Compound	Space group	Case	observed	Method	Remark	Result
Nb3Al2	P4/mbm	at 10 GPa	-	vdW-DF-C09	-	density of states within about 0.2 eV of the Fermi level 0.391 states/eV per atom
Bi2Sn2Mg	R-3m	-	-	PBEsol+SOC	doubtful: it includes the strain energy of another functional's geometry	formation energy -0.02 eV per atom
Ca2B2SiO7	P-421m	+1% uniaxial strain along [100]	-	PET-OMAD-S (machine-learned potential)	-	energy relative to the unstrained cell 0.769 meV/atom; uniaxial stress, positive in tension 2.439 GPa
In2Te3	Imm2	-	-	LDA	doubtful: it includes the strain energy of another functional's geometry	energy relative to the F-43m structure -32.75 meV/atom
Co4NbTi	R3m	-	-	PET-OMat-S (machine-learned potential)	-	shear modulus (Hill average) 104.9 GPa; Young's modulus (Hill average) 266.7 GPa; highest zone-centre vibration of the computed cell 358.6 cm⁻¹; energy relative to the F-43m order 2.954 meV/atom; Poisson's ratio (Hill average) 0.272; longitudinal speed of sound in a polycrystal 6.319 km/s
ordered Mg0.2Cd0.2Zn0.6Se	Imm2	-	-	r2SCAN	-	volume 24.6 Å³ per atom
ordered PbS0.75Te0.25	C2/m	-	-	HSE06	-	lattice constant a 14.34 Å; lattice constant b 4.311 Å; lattice constant c 7.460 Å; density 7.694 g/cm³; mean distance to the nearest neighbour 3.014 Å; β of the conventional cell 99.84 °
Nb3SbO8F4	Pmm2	-	-	r2SCAN	-	formation energy -2.79 eV per atom
AlIn2P2As	Cm	in the In2GaP2As lattice	-	HSE06	-	calculated smallest direct gap 1.707 eV; hole mass (harmonic mean over directions) 0.228 m_e
ordered Mg0.2Cd0.4Hg0.4Se	R3m	-	-	r2SCAN	-	volume 28.7 Å³ per atom
Mg3ZnSe2Te2	Pmm2	-	-	r2SCAN	-	formation energy -1.09 eV per atom
Mn5Ge	P-62m	-	-	MACE-MPA-0 (machine-learned potential)	-	formation energy -0.08 eV per atom
AuAgBr5	C2/m	-	-	SevenNet-0 (machine-learned potential)	-	formation energy -0.29 eV per atom
CaInSn	P63/mmc	at 2 GPa	-	HSE06	-	volume 25.8 Å³ per atom
TaHf4Se8Te2	P3m1	-	-	HSE06	doubtful: it includes the strain energy of another functional's geometry	formation energy -1.27 eV per atom
ordered Cs2Sr0.5Ca0.5MgBi2	C2	-	-	PBEsol	-	volume 41.7 Å³ per atom
Sn3FeMn2	Cmmm	-	-	PBEsol	-	magnetic moment 0.97 μB per atom
C18H10Cl2O2S2	P-1	-0.75% uniaxial strain along [100]	-	r2SCAN	-	electron effective mass 6.25 electron masses
C4H9NO4Se	Pc	at 3 GPa	-	r2SCAN+D3(BJ)	-	calculated band gap 3.98 eV
C4F6	R-3m	under 1.5 GPa pressure	-	rVV10	doubtful	hole mass (harmonic mean over directions) 7.534 m_e
GaNiCo2	P4/mmm	-	-	HSEsol	-	magnetic moment 1.02 μB per atom
Cu2Ni4Co	C2/m	-	-	r2SCAN	-	density of states within about 0.2 eV of the Fermi level 0.896 states/eV per atom; spin polarisation near the Fermi level -66.07 %; shear modulus (Hill average) 84.22 GPa; Young's modulus (Hill average) 221.6 GPa; largest spin moment on one atom 2.033 μB; Poisson's ratio (Hill average) 0.316
BaCs2O2	P-1	-	-	MACE-MPA-0 (machine-learned potential)	-	bulk modulus 12 GPa
Cd3In	Pm-3m	+1.6% biaxial strain in the (001) plane	-	r2SCAN	-	lowest optical phonon at the zone centre (negative if imaginary) 47.31 cm⁻¹
PtPdGe	P6_3mc	biaxially strained by -2.4% in the (0001) plane	-	SCAN	-	density of states within about 0.2 eV of the Fermi level 0.305 states/eV per atom
FeNi3	I4/mmm	on the lattice of FePd3	unstrained FeNi3 (Cu3Au type, Pm-3m): saturation moment per atom = 1.2 μB (ordered, approximate)	r2SCAN	-	magnetic moment 1.41 μB per atom
SnCuMn2S4	I-42m	-	-	r2SCAN	-	density of states within about 0.2 eV of the Fermi level 0.447 states/eV per atom; largest spin moment on one atom 4.078 μB
YScTl2S4	P2/m	-	-	r2SCAN	-	calculated smallest direct gap 1.594 eV
SnCd5S5Se	Pm	-	-	PBEsol	-	density 6.187 g/cm³; mean distance to the nearest neighbour 2.699 Å; lattice constant a 6.700 Å; lattice constant b 3.885 Å; lattice constant c 9.487 Å; β of the conventional cell 90.20 °
AlGeTaO6	P4_2nm	+3% [001] uniaxial strain	-	PET-OMat-S+D3(BJ) (machine-learned potential)	-	energy relative to the unstrained cell 10.32 meV/atom; uniaxial stress, positive in tension 10.61 GPa
HfZr2Se6	P-31m	P-31m order with 33% unlike pairs	-	HSE06+D3	-	calculated band gap 1.04 eV
C20H13Br2P	P-1	-	volume = 11.92 Å³/atom (170 K, diffraction)	rVV10	-	volume 11.4 Å³ per atom